Calculated properties

hexagonal Hf7N in P63/mmc was studied in DFT-r2SCAN, where its computed energy gap equals 0.00 eV.
Within DFT-PBEsol, hexagonal Ti3C2As in P63/mmc is found to have a computed energy gap of 0.00 eV.
Within DFT-HSE06, hexagonal GaS in P-62c is found to have a computed energy gap of 2.65 eV. Experiment gives GaS (β) a band gap of 2.5 eV (indirect).
Al2SiB2 in P63cm was studied in DFT-HSE06, where its computed energy gap equals 0.46 eV.
ZnBeO2 in P41212 was studied in DFT-HSE06, where its computed energy gap equals 4.60 eV.
tetragonal V2O5 in P4/n was studied in DFT-HSE06, where its computed energy gap equals 2.70 eV. When V2O5 (orthorhombic alpha-V2O5, Pmmn) is measured, the optical gap is 2.47 eV (powder, UV-Vis absorption).
monoclinic Y2Ca3SiS4 in C2/m was studied in DFT-r2SCAN, where its computed energy gap equals 0.37 eV.
orthorhombic Ru2NdSi in Cmcm was studied in r²SCAN+rVV10 (remark: 4f levels left out), where its computed energy gap equals 0.00 eV.